DFT results

* TbTlSe2 (terbium thallium selenide) (R-3m, #166): HSE06 magnetic moment per atom 1.50 Bohr magnetons per atom
* Ag2CdSiSeTe3 (Cm), (010) surface, 13.1 Å film: r2SCAN conduction band minimum below the vacuum level 4.36 eV
* CrAg8 (I4/mmm), (001) surface, 4.1 Å film: r2SCAN (remark: doubtful) work function Φ 4.30 eV
* chalcopyrite CuInTe2, W-for-In substitution, 1 out of 8: r2SCAN+rVV10 net spin magnetisation per cell 1 μB, maximum spin magnetic moment on a single atom 0.738 μB
* Hf-Nb-Ag compound Hf2NbAg (P4/mmm, #123), (110)-oriented surface, t_film = 7.1 Å: r2SCAN surface energy 1.94 J/m2
* Na2ThF6 (sodium thorium fluoride) (P-31m, #162), neutral Na-site vacancy, calculated in a cell of 27 atoms: r2SCAN net spin magnetisation per cell 1 μB, maximum spin magnetic moment on a single atom 0.074 μB
* W-Mo compound WMo10 (C2/m, #12): r2SCAN minimum distance between any two atoms 2.728 Å
* ordered In0.5Ga0.5Se (P3m1, #156), Bi-for-Se substitution (site 4 of 4), 1 out of 16: r2SCAN+rVV10 (remark: doubtful: the moment doesn't fit the electron count, so bands are partly filled on this k-mesh) calculated E_LUMO − E_HOMO 0.000 eV
* Sr-Au-Al compound Sr2Au3Al6 (P-62m, #189), (10-10)-oriented surface, t_film = 20.6 Å: r2SCAN+SOC (remark: doubtful: it includes the strain energy of another functional's geometry) surface energy 1.03 J/m2
* cubic SrTiO3 (Pm-3m, #221), Br-for-O substitution, 1 out of 24: PBEsol+U calculated largest E_g near the Fermi energy 1.903 eV, calculated E_LUMO − E_HOMO 0.000 eV [expt.: undoped SrTiO3 (perovskite, Pm-3m): band gap = 3.3 eV]
* LaZn2GaGe (P4/nmm), neutral Ge vacancy, 40-atom cell: PBEsol density of states N(E) averaged over approximately E_F ± 0.4 eV 0.284 states/eV per atom
* Zn-Cd compound Zn25Cd2 (Cm, #8), long dopant–dopant distance: r2SCAN+D3(BJ)+SOC (remark: doubtful: the cells may differ in a second way, such as a distortion that only some of them made, so their differences needn't come from the stated change) density of states N(E) averaged over approximately E_F ± 0.4 eV 0.205 states/eV per atom
* Ti2ZrMoC4 (titanium zirconium molybdenum carbide) (R3m, #160), (11-20)-oriented surface, t_film = 4.7 Å: r2SCAN mean distance to the closest neighbouring atom 2.103 Å, geometric slab thickness excluding atomic radii 3.198 Å, minimum distance between any two atoms 2.016 Å
* (10-11)-oriented AlB2-type YB2 surface, t_film = 11.4 Å: r2SCAN density of states N(E) averaged over approximately E_F ± 0.2 eV 0.339 states/eV per atom
* Ga4PAsSb2 (Amm2, #38): HSEsol calculated largest E_g near the Fermi energy 0.624 eV, calculated E_LUMO − E_HOMO 0.624 eV
* Zn3Al (P4/mmm), (110) surface, 11.8 Å film: r2SCAN work function Φ 4.52 eV
* Mg2La3B (magnesium lanthanum boride) (P2/m, #10): PBEsol (remark: doubtful: the average over energy may be far from the value at the Fermi level itself, and can even change the other way) density of states N(E) averaged over approximately E_F ± 0.4 eV 0.980 states/eV per atom
* Rb2AgCoCl6 (rubidium silver cobalt chloride) (P-3m1, #164): N12-SX calculated lowest direct band-gap energy E_dir 2.794 eV
* LiTiIrSi (lithium titanium iridium silicide) (F-43m, #216), neutral Si-site vacancy, 64-atom cell, chemical potentials of the pure elements: r2SCAN+rVV10 defect formation enthalpy ΔH_f 5.01 eV
* ordered Sn0.0625Si0.4375Ge0.5 (P-4m2, #115): HSEsol+SOC calculated largest E_g near the Fermi energy 0.651 eV, calculated E_LUMO − E_HOMO 0.651 eV
* CsRbBr2F12 (R-3m, #166): PET-MAD-S 1.6 (machine-learned potential) B_0 17 GPa
* Zr-Sn compound Zr2Sn (P63/mmc, #194): PET-OMat-S (machine-learned potential) enthalpy of formation -0.47 eV/atom
* Ba-Pt-Cu compound BaPtCu (P-6m2, #187), La-for-Ba substitution, 1 out of 8: LDA (remark: doubtful: it includes the strain energy of another functional's geometry) substitution energy E_sub -0.64 eV
* Ti-Cr-Ir compound Ti2CrIr (Fm-3m, #225), (110)-oriented surface, t_film = 6.4 Å: PBEsol density of states N(E) averaged over approximately E_F ± 0.2 eV 1.087 states/eV per atom, spin polarisation of the electronic states near the Fermi level -22.38 %, maximum spin magnetic moment on a single atom 2.589 μB